Calculated properties

Compound, Space group, Case, Functional, Remark, Average volume per atom [Å³/atom], measured
Ti3W2VN6, Amm2, pressure: 4 GPa, LDA, -, 9.1, -
NiCuAl2, P4/mmm, -3% biaxial strain in the (110) plane, MACE-MPA-0 (machine-learned potential), -, 12.0, -
HfTaNbN3, Imm2, at 16 GPa, PBEsol, -, 10.3, -
ordered Sn0.25Si0.25Ge0.5, R3m, +1% equibiaxial strain in (0001), PET-OMAD-S (machine-learned potential), -, 25.0, -
Sr3HfZr2O9, P4/mmm, -, revTPSS, -, 14.3, -
RuNbO4, Cmmm, -2.4% equibiaxial strain in (001), MACE-MPA-0 (machine-learned potential), -, 11.4, -
Ni3Au2Cd3, Pmmm, +1.6% biaxial strain in the (001) plane, PET-OMAD-S (machine-learned potential), -, 15.3, -
WReS2Te2, P-6m2, -, r2SCAN+rVV10, -, 21.8, -
Au4InSb, R3, -, PBEsol, -, 19.7, -
siderite (FeCO3), R-3c, +0.8% biaxial strain in the (0001) plane, PBEsol, -, 9.5, unstrained FeCO3 (R-3c): volume = 9.77 Å³/atom (diffraction)
cubic strontium stannate, -, -, optB88-vdW, -, 13.9, SrSnO3 (Pnma): volume = 13.07 Å³/atom (diffraction)
silica, C2/c, -, rigid-ion Morse (force field), doubtful: it relaxed to a cell whose proportions differ from the given one's by over 8%, 13.3, volume = 17.22 Å³/atom (diffraction)